First-principles data

* L10 NiFe (P4/mmm, No. 123): EAM (force field) volume 10.3 Å³/atom; vs lab value: volume 11.49 Å³/atom (diffraction)
* CsKNa$_2$ (P4/mmm, No. 123): PBEsol volume 58.9 Å³/atom
* In9Ga3Se9Te2S (P31m): PBE+D3(BJ) volume 28.8 Å³/atom
* Pb$_2$TeS (P4/mmm, No. 123): rev-vdW-DF2 volume 32.2 Å³/atom
* In$_2$GaAs$_3$ (P3m1, No. 156): SevenNet-l3i5 (machine-learned potential) volume 27.7 Å³/atom
* GaAlP$_2$ (P3m1, No. 156): r2SCAN volume 20.4 Å³/atom
* TaMo$_3$ (Fm-3m, No. 225): PBE volume 16.3 Å³/atom
* lanthanum orthotantalate (LaTaO$_4$) (Cmc2$_1$, No. 36): PBE volume 14.0 Å³/atom; vs lab value: volume 13.61 Å³/atom (diffraction)
* 3R-molybdenum(IV) telluride: rVV10 volume 26.8 Å³/atom; vs lab value: MoTe2 (P63/mmc): volume 24.96 Å³/atom (diffraction)
* Ni3Te4 (C2/m): PBEsol volume 19.6 Å³/atom
* zinc blende cadmium(II) selenide: PBE volume 29.8 Å³/atom; vs lab value: CdSe (P63mc): volume 28.05 Å³/atom (diffraction)
* half-Heusler LuNiSb (F-43m): r2SCAN volume 20.1 Å³/atom; vs lab value: volume 20.04 Å³/atom (diffraction)